Compound & Symmetry & System & expt. & Functional & Remark & Result \\
\hline
bismuthinite (bismuth trisulfide) & - & - & bulk modulus 36.6 GPa (pressure-volume equation of state) & rev-vdW-DF2 & - & bulk modulus 37 GPa \\
cubic titanium(IV) carbide & - & - & shear modulus 182 GPa (isotropic average of measured elastic constants), Young's modulus 430 GPa (rocksalt), Poisson's ratio 0.19 (ceramic, 298 K, hot-pressed, pulse echo overlap), C11 500 GPa, C12 110 GPa (single crystal) & r²SCAN+D4 & - & isotropic shear modulus 196 GPa; isotropic Young's modulus 473 GPa; isotropic Poisson's ratio 0.205; elastic constant C11 541 GPa; elastic constant C12 130 GPa; elastic constant C13 130 GPa \\
FeB-type MnB & Pnma & - & a = 5.563, b = 2.977, c = 4.147 Å (300 K, diffraction, on the paper's own axes) & r²SCAN0 & - & lattice constant a 5.953 Å; lattice constant b 2.967 Å; lattice constant c 4.357 Å \\
Tl2Te3 (dithallium tritelluride) & #9 & based on the r²SCAN-rVV10 crystal structure & Tl2Te3 (C2/c): band gap 0.7 eV & DD-RSH-CAM & - & computed least direct gap 1.04 eV \\
D03 triiron aluminide & - & - & ordered moment 1.5 μB (for Fe) & AM05 & - & spin moment of Fe 2.35 μB \\
B10Ba2O17 & #2 & - & - & RPBE & it relaxed far from the starting structure & energy of formation -2.44 eV/atom \\
ClInS4Sb2 & #12 & based on the r²SCAN-rVV10 crystal structure & band gap 1.8 eV (UV-vis diffuse reflectance) & G0W0 and the Wannier-Mott model, for the lowest exciton, which may be dark or indirect & with the binding by the Wannier–Mott model & computed optical gap 2.30 eV \\
B2 NiAl & Pm-3m & - & shear modulus 70 GPa (single crystal, aggregate average of measured single-crystal constants), Young's modulus 184 GPa (B2, 298 K), Poisson's ratio 0.313 (298 K), C11 212 GPa, C12 143 GPa (B2, single crystal, 298 K) & PBE0 & - & isotropic shear modulus 89.5 GPa; isotropic Young's modulus 229 GPa; isotropic Poisson's ratio 0.279; elastic constant C11 249 GPa; elastic constant C12 134 GPa; elastic constant C13 134 GPa \\